Simulation summary

crystal & symmetry & system & functional & remark & result & lab value \\
\hline
tetragonal SmPdSb2 & P4/nmm, No. 129 & - & DFT (r2SCAN) & - & average volume per atom 24.3 Å^3/atom & - \\
Ba2CeMoO6 & P4/mnc & - & r2SCAN+U & - & largest altermagnetic band splitting 0.02 eV; E(lowest non-altermagnetic order) − E(lowest altermagnetic order) 14.2 meV per magnetic atom & - \\
K3SbS4 & Cmc21 & - & DFT-PBE & - & mass density 2.48 g/cc; energy above the convex hull of competing phases -18 meV per atom; cohesive energy per atom 3.09 eV atom⁻¹ & - \\
orthorhombic SnO & Pbca, No. 61 & - & r2SCAN+rVV10 & - & enthalpy of formation -1.40 eV atom⁻¹ & SnO (P4/nmm): formation enthalpy -68.4 kcal/mol (single crystal, 298 K) \\
monoclinic GdCd4O(BO3)3 & Cm, No. 8 & - & DFT-PBE & - & average volume per atom 12.4 Å^3/atom & volume 12.04 Å³/atom (293 K, diffraction) \\
LiGdS2 & R-3m & - & DFT-PBE & - & average volume per atom 21.0 Å^3/atom & - \\
rhombohedral AgBiTe2 & R-3m, No. 166 & - & DFT (r2SCAN) & - & average volume per atom 29.7 Å^3/atom & AgBiTe2 (P-3m1): volume 29.89 Å³/atom (diffraction) \\
tetragonal SmAuBi2 & P4/nmm, No. 129 & - & hybrid DFT (HSE06) & 4f levels left out & calculated band-gap energy 0.00 eV & - \\
monoclinic GdVWO6 & P21, No. 4 & element: Li & DFT (r2SCAN) & - & mean binding energy of lithium atoms occupying interstitial voids 1.87 eV atom⁻¹; V_avg for Li intercalation 1.87 V; ΔV/V_0 on Li insertion 1.7 %; number of Li atoms inserted per formula unit 1; decomposition energy after filling with lithium (negative if stable) 38 meV per atom & - \\
cubic ScAuSi & F-43m, No. 216 & - & r2SCAN+rVV10 & - & mass density 7.75 g/cc; cohesive energy per atom 5.01 eV atom⁻¹ & - \\
hexagonal RbKO & P-62m, No. 189 & - & DFT (r2SCAN) & - & mass density 3.67 g/cc; energy above the convex hull of competing phases 24 meV per atom; cohesive energy per atom 2.57 eV atom⁻¹ & - \\
orthorhombic Cu2NiO4 & Imma, No. 74 & - & DFT (r2SCAN) & - & largest site-resolved magnetic moment 0.93 μB; spontaneous magnetization 0.34 T; absolute spin polarisation at the Fermi level 100 % & - \\
orthorhombic Ca2MnCo3Si4 & C222, No. 21 & double counting: fixed, kelvin: 600 & PBEsol+DMFT at 600 K with a fixed double counting & - & relative DMFT spectral weight of the magnetic ions at the poorer gap edge (taken as 0 for no gap or a gap set by a wide band) 0.0 % & - \\
trirutile LiNiFeF6 & P42nm, No. 102 & - & r2SCAN+U & - & enthalpy of formation -2.66 eV atom⁻¹ & - \\
monoclinic Cs2FeO(PO4) & Cc, No. 9 & - & r2SCAN+U & - & largest site-resolved magnetic moment 3.69 μB; spontaneous magnetization 0.00 T; ferromagnetic stabilization energy relative to the lowest competing magnetic order -192 meV per magnetic atom & - \\
orthorhombic ordered TiTa0.5Nb0.5 & Cmmm, No. 65 & - & DFT (r2SCAN) & - & net magnetization 0.54 μB per atom & - \\
hexagonal YRu3Be2 & P6/mmm, No. 191 & - & DFT (LDA) & - & average volume per atom 13.8 Å^3/atom & - \\
orthorhombic Na5GdO4 & Pmmn, No. 59 & - & DFT (r2SCAN) & - & enthalpy of formation -1.92 eV atom⁻¹ & - \\
FeAlF6 & R-3 & - & DFT (r2SCAN) & - & mass density 3.51 g/cc; energy above the convex hull of competing phases 20 meV per atom; cohesive energy per atom 4.92 eV atom⁻¹ & - \\
MgTi4Pd4Al & P4/mmm & - & DFT (r2SCAN) & - & compression modulus 127 GPa & - \\
tetragonal W4CoC2P2 & P-4m2, No. 115 & - & DFT (r2SCAN) & - & average volume per atom 12.1 Å^3/atom & - \\
triclinic ordered In0.5Al0.5SiO3 & P-1, No. 2 & - & DFT (r2SCAN) & - & enthalpy of formation -2.75 eV atom⁻¹ & - \\
monoclinic Li5Fe3Si2O10 & C2, No. 5 & - & r2SCAN+U & - & mass density 4.07 g/cc & - \\
HfZr5Ir3 & Fmmm & - & DFT (r2SCAN) & - & calculated band-gap energy 0.00 eV & - \\
IrAsBr & P-3m1 & - & r2SCAN+D4 & - & enthalpy of formation -0.38 eV atom⁻¹ & - \\
rhombohedral VF3 & R-3c, No. 167 & - & a test of r2SCAN+U+rVV10's magnetic order (no splitting calculated) & - & average altermagnetic spin splitting (HSE06) 0.000 eV & - \\
RbAgBr3 & P21/c & - & DFT (r2SCAN) & - & net magnetization 0.00 μB per atom & - \\
monoclinic BaFe2Se2S2 & C2/m, No. 12 & - & DFT (r2SCAN) & - & net magnetization 0.00 μB per atom & - \\
Hf3CoCu2Al3 & P-62m & - & DFT (r2SCAN) & - & enthalpy of formation -0.48 eV atom⁻¹ & - \\
Li3Mo2N4 & R-3m & - & DFT (r2SCAN) & - & average volume per atom 9.9 Å^3/atom & - \\
monoclinic Cs2RbGdCl6 & P21/c, No. 14 & - & r2SCAN+rVV10 & - & average volume per atom 35.7 Å^3/atom & - \\
trigonal SbAs2 & P-3m1, No. 164 & - & DFT (r2SCAN) & - & enthalpy of formation 0.08 eV atom⁻¹ & - \\